Within HSE06 hybrid DFT, Cu3Sn (I4/mmm, #139) is found to have a N(E) within ~0.2 eV of E_F of 0.182 states/eV per atom.

Hf4Mn (I4/m, #87) was studied in r2SCAN meta-GGA, where its E_f equals 0.02 eV per atom.

Within PET-OMAD-S (machine-learned potential), Ge3HfO8 (P2/m, #10) (remark: without LO-TO splitting) is found to have a highest-frequency Γ mode without LO–TO splitting of 810 cm-1.

γ-GaSe (R3m, #160) (uniaxially strained by +0.8% along [1-100]) was studied in HSE06+D3, where its calculated direct gap E_g,dir equals 1.823 eV. In the lab, unstrained GaSe (R3m) shows a band gap of 2.0 eV.

Within HSE06 hybrid DFT, In2NiRh (P4/mmm, #123) is found to have a V/N of 15.9 A^3/atom.

Within r2SCAN meta-GGA, Ir2Zn3 (P-3m1, #164) is found to have a V/N of 15.6 A^3/atom.

Within rev-vdW-DF2, SSe2TeZr2 (Cm, #8) (uniaxially strained by -1% along [010]) is found to have a calculated E_gap of 0.00 eV.

AuGaHg2Te4 (I-42m, #121) was studied in r2SCAN meta-GGA, where its V/N equals 32.7 A^3/atom.

Within DFT (PBEsol), Ag3Zn (P63/mmc, #194) is found to have a V/N of 16.0 A^3/atom.

Al2B6N5P3 (P3m1) was studied in PET-OMat-S (machine-learned potential), where its lowest zone-center optical phonon frequency (negative if imaginary) equals 85.34 cm-1.

CaCdSe2 (P4/mmm, #123) was studied in MACE-MPA-0 (machine-learned potential), where its bulk modulus B_0 equals 50 GPa.

Se4SnTe4W3 (Pmm2, #25) was studied in r2SCAN meta-GGA (remark: doubtful: it includes the strain energy of another functional's geometry), where its E_f equals -0.13 eV per atom.